Formula & Space group & Case & Functional & Result & lab value \\
\hline
tetragonal Ni$_{5}$PbSi & No. 123 & - & WC & DOS near E$_{F}$ (about ±0.2 eV) 0.255 states/eV per atom & - \\
MoMnPt4Al2 & P4mm & - & DFT (r2SCAN) & net magnetization 0.00 μB/atom & - \\
monoclinic Cd$_{3}$PCl$_{3}$ & No. 6 & - & DFT-PBEsol & mean atomic volume 30.2 Å^3/atom & Cd3PCl3 (P-3m1): volume = 25.71 Å³/atom (diffraction) \\
Co3NiCu2 & P4mm & -0.5% biaxial strain in the (001) plane & EAM (force field) & mean atomic volume 11.3 Å^3/atom & - \\